DFT results

gamma-InSe [R3m], sheet, 2 layers by r2SCAN+D3(BJ) -> effective mass of electrons 0.17 m₀
PdTaNbS6 [Cm], neutral sulfur self-interstitial, 27-atom cell, μi = μi(pure element) by PBE+D3(BJ) -> ΔEf 1.2 eV
B2 RuAl [Pm-3m], neutral N interstitial, 32-atom cell by DFT-r2SCAN -> maximum atomic displacement in the host lattice 0.329 Å
Sn4S5Se3 [R3m] by DFT-PBE -> ΔEf -0.4 eV per atom
(110) HfPtBi surface [I4mm], 9.7 Å thin film by DFT-PBE (remark: doubtful) -> near-Fermi-level density of states (DOS, window half-width ≈ 0.2 eV) 0.367 states/eV per atom
WTe2, 2D form by DFT-PBEsol -> workfunction 3.7 eV
(10-10) D019 Mg3Cd surface, 10.9 Å thin film by revPBE+D3(BJ) (remark: doubtful: it includes the strain energy of another functional's geometry) -> E_surf 1.0 J m-2
CsRbSiBrI5 [Imm2], (010) surface, 11.9 Å film by PET-OMat-S+D3(BJ) (machine-learned potential) -> E_surf 0.2 J m-2
Hf2S [P63/mmc], zirconium-on-hafnium substitution, on 1 of 16 sublattice sites by PET-MAD-S 1.6 (machine-learned potential) -> ΔE_sub -0.1 eV
Al2InGaO6 [R3] by DFT-r2SCAN -> effective mass of electrons 0.33 m₀
PbSn4Se5 [I4/mmm] by DFT (LDA) (remark: doubtful: it includes the strain energy of another functional's geometry) -> ΔEf -0.4 eV per atom
Na2ThF6 [P-62m], (10-10) surface, 20.7 Å film by DFT-HSE06 -> electron affinity (EA) 0.8 eV
VTeSe [P3m1], sheet, 3 layers by PBE+D3(BJ) -> cleavage energy Ecl 0.7 J m-2
(100) GeSi3 surface [Fmm2], 11.7 Å layer with hydrogen surface passivation by DFT (LDA) -> electron affinity (EA) 3.6 eV
NaBaP [P-62m] by DFT-PBEsol -> unit-cell edge length a 7.853 Å, unit cell dimension c 4.630 Å, crystallographic density Dx 3.854 g/cm3, ⟨dNN⟩ 3.088 Å, average distance from P to its 9 nearest neighbors 3.173 Å [experimental value: a = 7.94, c = 4.676 Å (diffraction)]
MoW3Te8 [Pm] by PBE+D3(BJ) -> unit-cell edge length a 6.285 Å, unit-cell edge length b 3.489 Å, unit cell dimension c 13.47 Å
(010) WMo surface [Cmmm], 9.0 Å thin film by DFT-PBE -> E_surf 3.0 J m-2
HfGe2 [Cmcm], bismuth-on-germanium substitution (6-fold site), 12.5% Bi doping by DFT-PBEsol -> near-Fermi-level density of states (DOS, window half-width ≈ 0.4 eV) 0.377 states/eV per atom
In3GaSe2S2 [P3m1] by PBE+D3(BJ) -> volume 27 Å³/atom
(001) Pb3Se2Te surface [Immm], 13.2 Å thin film by DFT-r2SCAN -> ⟨dNN⟩ 2.941 Å, height difference between the highest and lowest nuclei in the film 11.17 Å, min. internuclear distance 2.889 Å
HfZrO4 [Pc] by DFT-PBEsol -> excess enthalpy over a mechanical mixture of P21/c HfO2 and P21/c ZrO2 0.977 meV per atom
(010) CoNiGeSi surface [Pmc21], 17.8 Å thin film by DFT-PBEsol (remark: doubtful: it includes the strain energy of another functional's geometry) -> E_surf 2.2 J m-2
CoNi2Si6 [I4/mmm] by DFT-PBE -> near-Fermi-level density of states (DOS, window half-width ≈ 0.2 eV) 0.164 states/eV per atom
Ta2TiC3 [P-3m1] by PET-MAD-S 1.6 (machine-learned potential) -> volume 11 Å³/atom
(110) zinc-blende ZnO surface, 11.5 Å thin film by Tersoff (force field) -> E_surf 0.6 J m-2
NiAs-type CrTe [P63/mmc], (11-20) surface, 8.3 Å film by DFT-PBE -> ⟨dNN⟩ 2.760 Å, height difference between the highest and lowest nuclei in the film 6.516 Å, min. internuclear distance 2.733 Å
PbSb2O3S3 [Cm], neutral oxygen vacancy (site 1 of 2), 27-atom cell, μi = μi(pure element) by r2SCAN+rVV10 (remark: doubtful: it includes the strain energy of another functional's geometry) -> ΔEf 3.0 eV
HfSSe, 2D form by DFT-PBE -> electron affinity (EA) 5.1 eV
FeTi [Pm-3m], neutral iron vacancy, cell size N_atoms = 32 by DFT-PBEsol -> average outward movement of the atoms coordinating the defect site -0.058 Å, maximum atomic displacement in the host lattice 0.058 Å
Si5C3Ge2 [Imm2], gallium-on-silicon substitution (site 3 of 3), 20% Ga doping by GFN1-xTB (tight binding) -> near-Fermi-level density of states (DOS, window half-width ≈ 0.4 eV) 0.134 states/eV per atom
Na2LiCo3O6 [C2/m] by DFT-PBE -> volume 9 Å³/atom
Cd2Hg2S3Se [Pmm2] by PET-MAD-S 1.6 (machine-learned potential) -> ΔEf -0.5 eV per atom